First-principles data

## ordered AlSe₀.₈₇₅S₀.₁₂₅ (space group Cm, No. 8)
PBE+D3(BJ) results
crystallographic density Dx: 3.443 g/cc
average distance from each atom to its closest neighbor: 2.426 Å
cell parameter a: 33.07 Å
b lattice parameter: 3.709 Å
c-axis lattice parameter: 6.420 Å
conventional unit-cell parameter β: 101.2 deg

## Sn₂GeSiO₈ (space group Cmmm, No. 65), +2.4% uniaxial strain along [001], other dimensions held
HSE06@PBE results
calculated minimum direct energy gap: 2.914 eV

## ordered Ga₀.₅Al₀.₅Sb (space group R3m, No. 160), -2.25% uniaxial strain along [0001]
PBEsol results
remark: without LO-TO splitting
highest phonon wavenumber at q = 0 (without LO–TO splitting): 325 cm-1

## Hf₄CSb₄ (space group I4/mmm, No. 139)
PBE results
remark: doubtful: it includes the strain energy of another functional's geometry
E_form: 0.17 eV/atom

## PbTiO3 (space group P4mm)
rVV10 results
E_form: -2.56 eV/atom
experimental value: formation enthalpy = -1194 kJ/mol (298 K, Kubaschewski's thermochemical tables)

## WSeTe, sheet
LDA results
calculated minimum direct energy gap: 1.556 eV

## ordered Hf₀.₅Zr₀.₅As₂ (space group Pmn2₁, No. 31), +1.5% biaxial strain in the (100) plane
LDA results
V/N: 18.5 Å³/atom

## Co₂LaB₂ (space group I4/mmm, No. 139), +0.8% biaxial strain in the (001) plane
r2SCAN results
strain component in the direction normal to (001): -0.624 %

## Cd2SnSiO6 (space group R3), -3.6% biaxial strain in the (10-10) plane, other dimensions held
AM05 results
calculated minimum direct energy gap: 2.104 eV

## Sn₂AuPd₃ (space group P3̄m1, No. 164), +1% uniaxial strain along [1-100]
PBEsol results
V/N: 17.0 Å³/atom

## Mo₂S₂SeTe (space group P3m1, No. 156), -0.5% biaxial strain in the (0001) plane
PBE+rVV10L results
electron effective mass: 0.65 m_e

## ordered W₀.₇₅Mo₀.₂₅ (space group P2/m, No. 10)
RPBE results
average DOS within approximately ±0.2 eV of the Fermi level: 0.494 states/eV per atom
mean magnitude of the group velocity on the Fermi surface: 7.202 10⁵ m/s

## NiFe₃P₄ (space group Pm, No. 6)
PBE results
average DOS within approximately ±0.2 eV of the Fermi level: 0.368 states/eV per atom

## ordered Zr₀.₅Ti₀.₅Cl₄ (space group P2, No. 3)
PET-OMAD-S+D3(BJ) (machine-learned potential) results
lowest Γ-point phonon frequency excluding acoustic modes (imaginary reported as negative): 46.85 cm-1

## Zn₂Hg₂PbS₅ (space group Imm2, No. 44), on the lattice of CdHg2Zn2S5
r2SCAN results
calculated E_gap: 1.52 eV

## body-centered cubic Ru
PBEsol results
V/N: 13.7 Å³/atom
experimental value: Ru (P63/mmc): volume = 13.57 Å³/atom (diffraction)